Computed values

Q: What does MACE-MPA-0 (machine-learned potential) give for the (110) Ti3VFe4 surface (space group P4/mmm) (thickness t = 4.1 Å)?
A: The surface energy per unit area is 2.24 J m-2.

Task: estimate the DFT (PBEsol) result for the (010) face of SrSO3 (strontium sulfite) (space group P21/m) (thickness t = 10.5 Å).
Answer: VBM depth below vacuum 5.86 eV

Q: What does PET-OMat-S (machine-learned potential) give for a neutral aluminum antisite on the gallium site (site 2 of 2) in Ga6AlSb7 (space group R3) (relative to the pure elements, supercell of 28 atoms)?
A: The ΔEf is 0.00 eV.

Task: estimate the r2SCAN meta-GGA result for GaAl3As2PBi (space group Cm).
Answer: average electron effective mass 0.16 m_0

Q: What does DFT (PBEsol) give for the (101) RhCo2Ni2Al5 surface (space group P4/mmm) (thickness t = 11.2 Å)?
A: The net magnetization is 0.09 μB per atom.

Q: What does HSEsol give for N substituting for O (site 3 of 3) in a sheet of NpSeO5 (5% N) (remark: doubtful)?
A: The VBM depth below vacuum is 7.79 eV.

Q: What does r2SCAN+SOC give for Ca substituting for Y (17-fold site) in Y3Ag3Ga8 (space group C2/m) (1 in 6) (remark: doubtful: it includes the strain energy of another functional's geometry)?
A: The energy of substitution is 0.29 eV.

Q: What does AM05 give for IrN2 (iridium pernitride) (space group P21/c) (remark: doubtful: it includes the strain energy of another functional's geometry)?
A: The formation enthalpy is 0.30 eV/atom.

Q: What does r2SCAN meta-GGA give for In2AlAs3 (space group Cm)?
A: The lattice constant a is 7.292 Å, the b lattice parameter is 12.64 Å and the c lattice constant is 4.207 Å.

Task: estimate the HSE06 hybrid DFT result for ordered Sn0.1875Si0.8125 (space group Cm).
Answer: calculated widest band gap in the vicinity of the Fermi level 0.455 eV and calculated ε(lowest unoccupied) − ε(highest occupied) 0.455 eV

Task: estimate the HSE06 hybrid DFT result for the (100) ordered PtGe0.5Si0.5 surface (space group Pmc21) (thickness t = 9.1 Å).
Answer: calculated band gap Eg 0.00 eV

Task: estimate the DFT (PBEsol) result for Ti3Ga (space group Pmmn).
Answer: average volume per atom 15.8 Å3/atom
Measurements on Ti3Ga (P63/mmc) find a volume of 16.54 Å³/atom (diffraction).

Q: What does HSEsol give for a sheet of BSe (boron monoselenide)?
A: The VBM depth below vacuum is 6.33 eV.

Q: What does HSE06 hybrid DFT give for the (100) BaRhPtIn2 surface (space group P4/nmm) (thickness t = 9.3 Å)?
A: The calculated band gap Eg is 0.00 eV.

Task: estimate the DFT-LDA result for magnesium-site silver in Ca5Mg (space group P-6m2) (sublattice concentration 1/4).
Answer: DOS within ~0.4 eV of EF 1.238 states/eV per atom

Q: What does DFT (PBEsol) give for the (110) face of NiB (nickel monoboride) (space group I41/amd) (thickness t = 5.2 Å)?
A: The DOS within ~0.2 eV of EF is 0.453 states/eV per atom.

Task: estimate the MN15-L result for scandium-site zirconium (next to 1 Co and 7 Ir) in Sc3Ir2Co (space group P-3m1) (with 16.7% zirconium) (remark: doubtful: the average over energy may be far from the value at the Fermi level itself, and can even change the other way).
Answer: DOS spin polarization near EF 35.05 %

Q: What does mTASK give for the (100) surface of PtGaSi (space group P4/nmm) (10.2 Å film)?
A: The WF is 4.45 eV.

Task: estimate the r2SCAN+D4 result for the (010) face of TeO2 (tellurium dioxide) (space group Fdd2) (thickness t = 7.9 Å).
Answer: calculated smallest valence-to-conduction band gap at the same k-point 3.913 eV
Measurements on bulk TeO2 (alpha-TeO2 (paratellurite), P41212) find a smallest direct gap of 3.79 eV (powder, diffuse reflectance spectroscopy).

Q: What does HSE06 hybrid DFT give for CdGaSbTe (space group R3m)?
A: The calculated band gap Eg is 0.61 eV.

Q: What does r2SCAN meta-GGA give for the (11-20) MoRhCo2 surface (space group P3m1) (thickness t = 8.0 Å)?
A: The net magnetization is 1.01 μB per atom.

Q: What does optB88-vdW give for tin-site bismuth in 2H-tin(IV) sulfide (sublattice concentration 1/9) (remark: doubtful)?
A: The calculated widest band gap in the vicinity of the Fermi level is 0.883 eV.
Measurements on undoped SnS2 (hexagonal, P-3m1) find a band gap of 2.3 eV.

Task: estimate the TM result for the (001) surface of AuAg3 (space group Cmcm) (7.1 Å film) (remark: doubtful: the k-mesh, or the interpolation on it, may be too coarse).
Answer: DOS within ~0.2 eV of EF 0.544 states/eV per atom

Q: What does HSE12 give for the (001) surface of La4Zn2O (space group I4/mmm) (21.8 Å film)?
A: The WF is 2.05 eV.

Task: estimate the DFT-LDA result for Sb3Te2Se2 (space group C2/m).
Answer: DOS within ~0.4 eV of EF 0.382 states/eV per atom, VRH shear modulus G 14.22 GPa, Young's modulus E in the Hill approximation 37.91 GPa and ν (Hill average) 0.333

Q: What does DFT-LDA give for the (110) Mn3Pt2Ni5 surface (space group Pmmm) (thickness t = 8.4 Å)?
A: The DOS within ~0.2 eV of EF is 1.303 states/eV per atom, the DOS spin polarization near EF is -7.21 % and the maximum site-projected spin moment is 3.881 μB.

Task: estimate the WC result for TaCrMo4C4 (space group P2/m).
Answer: DOS within ~0.4 eV of EF 0.635 states/eV per atom, DOS spin polarization near EF 14.28 % and maximum site-projected spin moment 1.450 μB

Task: estimate the r2SCAN meta-GGA result for a neutral Hg vacancy (site 1 of 2) in Hg2Zn5Te7 (space group R3m) (42-atom cell).
Answer: calculated widest band gap in the vicinity of the Fermi level 0.676 eV and calculated ε(lowest unoccupied) − ε(highest occupied) 0.000 eV

Task: estimate the HISS result for the (0001) surface of Co3Si2 (space group P-3m1) (9.3 Å film).
Answer: DOS within ~0.2 eV of EF 0.362 states/eV per atom

Q: What does PET-MAD-S 1.6 (machine-learned potential) give for a neutral magnesium vacancy in MgY4AuZn2 (space group R-3m) (relative to the pure elements, supercell of 32 atoms)?
A: The ΔEf is 0.88 eV.

Task: estimate the DFT (PBEsol) result for a neutral zirconium vacancy in a sheet of ZrF4 (zirconium fluoride) (periodic cell with 40 atoms).
Answer: VBM depth below vacuum 9.46 eV

Q: What does HLE17 give for copper-site antimony in Cu2O (copper(I) oxide) (space group Pn-3m) (sublattice concentration 1/16)?
A: The calculated widest band gap in the vicinity of the Fermi level is 0.231 eV and the calculated ε(lowest unoccupied) − ε(highest occupied) is 0.076 eV.
Experiment gives undoped Cu2O (cuprite, Pn-3m) a band gap of 2.17 eV.